DFT results

According to DFT-HSE06, rhombohedral zirconium(I) chloride (ZrCl) (R-3m) has a calculated E_gap of 0.0 eV.

According to DFT-r2SCAN, hcp dysprosium has an average interband ε₂ between 800 and 2500 nm of 25.

According to DFT-r2SCAN, monoclinic La₈RhCu₂ (C2/m) has a K0 of 41 GPa.

At the DFT-r2SCAN level, ZrTiN2 (R-3m) shows a Ti NQCC (absolute value) of 0.293 MHz, a highest pure quadrupole resonance frequency of titanium of 0.063 MHz, a N-site Vzz of -0.04 ×10²¹ V/m², a nitrogen electric field gradient (EFG) asymmetry parameter of 0.00, a N NQCC (absolute value) of 0.022 MHz and a highest pure quadrupole resonance frequency of nitrogen of 0.016 MHz.

At the DFT-r2SCAN level, tetragonal YGa₂Si (P4/mmm) shows a C_abs/V of a small sphere in water (400–700 nm) of 10 μm²/μm³ and a C_abs/V of a small sphere in water (700–1350 nm) of 3.0 μm²/μm³.

According to r²SCAN+U, KSr2NpCl8 (P2/m) has a K-site Vzz of -1.53 ×10²¹ V/m², a potassium electric field gradient (EFG) asymmetry parameter of 0.81, a K NQCC (absolute value) of 2.23 MHz, a highest pure quadrupole resonance frequency of potassium of 1.23 MHz, a Sr-site Vzz of 2.81 ×10²¹ V/m² and a strontium electric field gradient (EFG) asymmetry parameter of 0.90.

At the DFT-r2SCAN level, rhombohedral LaSc₂Au₄Zn (R-3m) shows an Au–Zn nearest-neighbor distance of 2.66 Å, a Sc–Au nearest-neighbor distance of 2.76 Å and a La–Au nearest-neighbor distance of 3.24 Å.

At the DFT-r2SCAN level, CaMg7 (P-6m2) shows a K0 of 34 GPa.

According to DFT-r2SCAN, orthorhombic iron monogermanide (FeGe) (Pnma) has a total magnetic moment per atom of 1.0 μB/atom. Experiment gives FeGe (cubic B20, P213) a saturation moment per atom of 0.5 μB.

At the r²SCAN+rVV10 shifted to the HSE06 gap level, triclinic C₁₄H₁₄BrF₃O₂ (P-1) shows a RI (long-wavelength limit) of 1.68, an electronic dielectric constant of 2.83, a refractive index at a wavelength of 589 nm of 1.71, a long-wavelength birefringence of 0.198, an optical birefringence at 589 nm of 0.222 and an Abbe number (νd) of 33.

According to DFT-r2SCAN, tetragonal Ti₂TaZn (P4/mmm) has a resistivity–mean free path product along the worst axis of 51.3 ×10⁻¹⁶ Ω m².

At the DFT-r2SCAN level, monoclinic Y₄Zn₂S (C2/m) shows a calculated E_gap of 0.0 eV.